With GW (G0W0 from PBE), we obtain for CO$_2$ (carbon dioxide) (space group P6$_2$22, hexagonal) (at 12 GPa) a calculated band gap E$_g$ of 9.55 eV. Calculations on B6N5Sb (space group R32) with GFN1-xTB (tight binding) yield an average volume per atom of 10.7 A^3/atom. With SevenNet-l3i5 (machine-learned potential), we obtain for MgZnGe2O6 (space group C2/c) a B$_0$ of 61 GPa. In the lab, In2O3 (R-3c) shows a volume of 12.61 Å³/atom (diffraction). Calculations on In2O3 (space group R3m) with PBEsol yield an average volume per atom of 13.4 A^3/atom. Calculations on O$_{13}$Ta$_6$ (space group C2/m, monoclinic) (+0.8% (001) biaxial strain) with rSCAN yield a density of states N(E) averaged over approximately E$_F$ ± 0.4 eV of 0.272 states/eV per atom. Calculations on MoSeTe (space group P3m1, trigonal) (+0.75% (0001) biaxial strain) with PET-OMat-S+D3(BJ) (machine-learned potential) yield an average volume per atom of 22.1 A^3/atom. With PBEsol, we obtain for Hg$_4$S$_3$Se (space group P3m1, trigonal) a lowest Γ-point phonon frequency excluding acoustic modes (imaginary reported as negative) of 19.81 1/cm. Calculations on HfZrW2Mo2 (space group Imm2) with rev-vdW-DF2 yield a density of states N(E) averaged over approximately E$_F$ ± 0.2 eV of 0.489 states/eV per atom. Calculations on MnZn$_3$ (space group Pm-3m, cubic) with BLYP (remark: not the ground state) yield a lowest Γ-point phonon frequency excluding acoustic modes (imaginary reported as negative) of 172.3 1/cm. With r2SCAN, we obtain for Mg$_3$S$_5$Zn$_2$ (space group I4/mmm, tetragonal) an average volume per atom of 17.1 A^3/atom. Calculations on FeNiPt (space group P3m1, trigonal) with optB86b-vdW yield a magnetic moment of 1.24 μB/atom. Calculations on HfSn2SiO8 (space group Cmm2) (-0.75% uniaxial strain along [010]) with LDA yield a reciprocal of the direction-averaged inverse hole effective mass of 1.673 m0.